formula  space group  case  functional  remark  result  experiment
Co5NiAl6  P2/m  Fe substituting for Al (site 3 of 3), 1 in 18  r2SCAN  doubtful  a-axis length 6.334 angstrom; b-axis length 2.837 angstrom; cell parameter along the c axis 8.041 angstrom; average of the 8 shortest interatomic distances from the doping site 2.444 angstrom; lattice volume change on a per-atom basis 1.050 %  -
orthorhombic Ti2Pd3 intermetallic  Cmcm  (110) surface plane, 4.4 Å thick  PBEsol  -  computed band gap 0.00 eV  -
monoclinic In2V2O7 (indium vanadium oxide)  C2/m  (110) surface plane, 10.3 Å thick  r2SCAN  -  surface energy σ 1.11 J m-2  -
ZrTi3Se8 (zirconium titanium selenide)  -  2D sheet  LDA  -  ionisation energy 5.57 eV  -
tetragonal Cu2ZnI4 (copper zinc iodide)  I-42m  -  r2SCAN  -  hole effective mass (harmonic mean over directions) 0.698 m₀  -
wurtzite AlAs  -  -  TPSS  -  volume 23.2 Å3/atom  AlAs (F-43m): volume 22.67 Å³/atom (diffraction)
PtZn3  I4/mmm  (100) surface, 9.5 Å film  PBEsol  doubtful  DOS near EF (about ±0.2 eV) 0.247 states/eV per atom  -
tetragonal FeCoNi2Pt4 intermetallic  I4/mmm  -  EAM (force field)  doubtful: the cell and its end members may not have kept one structure  mixing enthalpy with respect to Fm-3m FeCoPt6 and Fm-3m FeCoNi6 -81.05 meV/atom  -
InGa3AlP5  P1  neutral Al-on-Ga antisite (site 2 of 3), 40-atom cell, from the pure elements  r²SCAN+SOC  doubtful: it includes the strain energy of another functional's geometry  defect formation energy -0.45 eV  -
Ta2Nb3Ge  Cmmm  -  r2SCAN  -  DOS near EF (about ±0.4 eV) 0.812 states/eV per atom; mixing enthalpy with respect to Cmmm Nb5Ge and Cmmm Ta5Ge -2.009 meV/atom  -
triclinic MnI4 (manganese iodide)  P-1  -  rVV10  -  a-axis length 6.882 angstrom; b-axis length 7.496 angstrom; cell parameter along the c axis 7.496 angstrom  -
V3B2  P4/mbm  (100) surface, 11.4 Å film  r2SCAN  -  mean NN distance 2.042 angstrom; slab thickness between the outermost nuclei 10.30 angstrom; minimum nearest-neighbour distance 1.727 angstrom  -
tetragonal AlB2N2P  I-4m2  (100) surface plane, 8.9 Å thick  TASK  -  conduction band minimum below the vacuum level 3.06 eV  -
triclinic AsBa3Ir3NiRu2Sb5  P1  -  HSE06  -  DOS near EF (about ±0.4 eV) 0.449 states/eV per atom  -
hexagonal TiTaAlC (titanium tantalum aluminum carbide)  P-6m2  N-for-C substitution (N_C), substituted fraction x = 1/8  PBEsol  -  DOS near EF (about ±0.4 eV) 0.353 states/eV per atom  -
CdHg2ZnS4  R3m  Ga substituting for Zn, 1 in 4  PBEsol  -  energy of substitution 0.71 eV  -
BaCaGa  P4/nmm  (101) surface, 17.2 Å film  PBEsol  -  workfunction 2.43 eV  -
cubic TaCo2In intermetallic  Fm-3m  (110) surface plane, 8.6 Å thick  PBEsol  -  surface energy σ 1.99 J m-2  -
BaSrTaNbO6  F-43m  -  SevenNet-l3i5 (machine-learned potential)  -  E_form -2.82 eV atom⁻¹  -
monoclinic Cd4MgSe2Te3  Cm  (010) surface plane, 4.5 Å thick  HISS  doubtful: it includes the strain energy of another functional's geometry  surface energy σ 0.26 J m-2  -
tetragonal ScIr2In intermetallic  P4/mmm  neutral vacant Ir site (Va_Ir), cell size N_atoms = 32  r2SCAN  -  mean radial displacement of the defect's first coordination shell (positive outward) -0.016 angstrom; greatest distance moved by any host atom 0.060 angstrom  -
monoclinic KScTi2O6 (potassium scandium titanium oxide)  C2/c  (001) surface plane, 8.8 Å thick  HSE06  -  conduction band minimum below the vacuum level 1.88 eV  -
monoclinic PtPd8As2 (platinum palladium arsenide)  C2/m  -  r2SCAN  -  volume 15.3 Å3/atom  -
SrMnTeO6  P312  neutral Mn interstitial, 27-atom cell  LDA  doubtful: the moment doesn't fit the electron count, so bands are partly filled on this k-mesh  computed widest DOS gap near the Fermi level EF 0.326 eV; computed occupied-unoccupied gap 0.000 eV  -
Ba2Mg2ScBi4  C2/m  -  r2SCAN  -  DOS near EF (about ±0.2 eV) 0.220 states/eV per atom  -
Ag2CuSn  Pmmn  In substituting for Sn, 12.5% In  r2SCAN  -  DOS near EF (about ±0.4 eV) 0.263 states/eV per atom  -
TaWV2Se8  Imm2  -  rVV10  -  DOS near EF (about ±0.4 eV) 0.474 states/eV per atom; near-EF spin polarization -16.11 %; maximum local spin moment 0.958 μB  -
2H-AlCuO2  P6_3/mmc  Sb-for-Cu substitution (Sb_Cu), substituted fraction x = 1/8  DD-PBE0  doubtful  computed widest DOS gap near the Fermi level EF 1.034 eV; total spin moment ms of the cell 0.500 μB; maximum local spin moment 0.155 μB  -
tetragonal BaNi2Ga2 intermetallic  I4/mmm  -  PET-OMat-S (machine-learned potential)  -  E_form -0.25 eV atom⁻¹  -
Zr5FePt2  Pbam  -  r2SCAN  -  DOS near EF (about ±0.4 eV) 0.848 states/eV per atom  -
hexagonal Zr4GaSnC2 (zirconium gallium tin carbide)  P-6m2  (11-20) surface plane, 6.6 Å thick  HSE12s  -  workfunction 3.10 eV  -
cubic RhPtGe (rhodium platinum germanide)  F-43m  (110) surface plane, 8.1 Å thick  r2SCAN  -  surface energy σ 1.68 J m-2  -